Calculated properties

Calculations on beta-SrSi2 [I41/amd] with PBE yield a cell parameter a of 4.465 angstrom, a length of lattice vector c of 13.83 angstrom, a ρ_calc of 3.465 g cm⁻³, a mean NN distance of 2.624 angstrom, a minimum distance from Si to its nearest neighbors of 2.337 angstrom and a longest Si bond length in the first coordination shell of 2.498 angstrom. Experiment gives it a = 4.438, c = 13.83 Å and a density of 3.51 g/cm³ (α-ThSi2 type, high-pressure high-temperature synthesised form, X-ray diffraction).
Calculations on K3BiO3 [P2_13, no. 198] (biaxial ε_∥ = -2.25%, (111) plane) with PBEsol yield a cell parameter a of 8.277 angstrom, a ρ_calc of 4.389 g cm⁻³, a mean NN distance of 2.318 angstrom, a minimum distance from O to its nearest neighbors of 2.060 angstrom, a longest O bond length in the first coordination shell of 2.068 angstrom and a (111) out-of-plane strain of 1.963 %.
Calculations on In3GaTe4 [I422] (at 0.5 GPa) with PBE yield a cell parameter a of 8.374 angstrom, a length of lattice vector c of 7.138 angstrom, a ρ_calc of 6.134 g cm⁻³ and a mean NN distance of 3.019 angstrom.
With LDA, we obtain for a sheet of YCI (+4.5% uniaxial strain in its plane, at right angles to a shortest lattice vector) a cell parameter a of 3.791 angstrom, a lattice constant b of 7.436 angstrom, a mean NN distance of 2.237 angstrom, a geometric thickness (center to center of the outermost atoms) of 6.719 angstrom, a minimum distance from C to its nearest neighbors of 1.320 angstrom and a longest C bond length in the first coordination shell of 1.320 angstrom.